First-principles data

PET-OMAD-S (machine-learned potential) predicts that Rh₃Li₂NaO₆ (#12) has a transverse speed of sound in a polycrystal of 3.048 km/s and an elastic Debye temperature of 472.6 K.
DFT (PBEsol) gives Zn₄SeS₃ (#215) a transverse speed of sound in a polycrystal of 2.709 km/s and an elastic Debye temperature of 332.2 K.
DFT (PBEsol) predicts that NbZr₃C₄ (#221) has a transverse speed of sound in a polycrystal of 5.155 km/s and an elastic Debye temperature of 735.7 K.
DFT (PBEsol) predicts that Pt₂Mo (#71) has a transverse speed of sound in a polycrystal of 2.938 km/s and an elastic Debye temperature of 396.5 K.
DFT (PBEsol) predicts that Ba3SrS4 (Pm-3m) has a transverse speed of sound in a polycrystal of 2.549 km/s and an elastic Debye temperature of 269.2 K.
DFT (PBEsol) predicts that LiNa₇S₄ (#215) has a transverse speed of sound in a polycrystal of 3.027 km/s and an elastic Debye temperature of 357.5 K.
PET-OMAD-S (machine-learned potential) predicts that In₂SbP (#115) has a transverse speed of sound in a polycrystal of 2.082 km/s and an elastic Debye temperature of 223.6 K.
DFT (PBEsol) gives Si₂P₂O (#36) a transverse speed of sound in a polycrystal of 3.852 km/s and an elastic Debye temperature of 479.1 K.
PET-OMAD-S (machine-learned potential) gives ScLu₂Mg₃ (#164) a transverse speed of sound in a polycrystal of 2.071 km/s and an elastic Debye temperature of 238.3 K.
DFT (PBE) gives GaAl2Sb2As (I-4m2) a transverse speed of sound in a polycrystal of 2.697 km/s and an elastic Debye temperature of 294.5 K.
PET-OMAD-S (machine-learned potential) predicts that Cu4Br3Cl (P-43m) has a transverse speed of sound in a polycrystal of 1.451 km/s and an elastic Debye temperature of 177.6 K.
DFT-LDA predicts that AlCuTi (#107) has a transverse speed of sound in a polycrystal of 3.546 km/s and an elastic Debye temperature of 492.8 K.
PET-OMAD-S (machine-learned potential) gives Nb3Mo (Fm-3m) a transverse speed of sound in a polycrystal of 1.994 km/s and an elastic Debye temperature of 262.0 K. As measured, Nb3Mo (alloy, Im-3m) has a Debye temperature of 305 K (calorimetric, low-temperature specific heat).
DFT (PBEsol) gives CdPbF4 (P4/mmm) a transverse speed of sound in a polycrystal of 1.841 km/s and an elastic Debye temperature of 251.2 K.
DFT (PBEsol) predicts that CuAu-ordered AlGaAs2 (P-4m2) has a transverse speed of sound in a polycrystal of 3.020 km/s and an elastic Debye temperature of 352.2 K.
DFT (PBEsol) predicts that zincite (ZnO) (uniaxial strain ∥ [0001]: +0.75%) has a transverse speed of sound in a polycrystal of 2.643 km/s and an elastic Debye temperature of 389.6 K. In experiments on unstrained ZnO (P63mc), the Debye temperature is 416 K. In experiments on unstrained ZnO (zincite, P63mc), the transverse speed of sound is 2.95 km/s.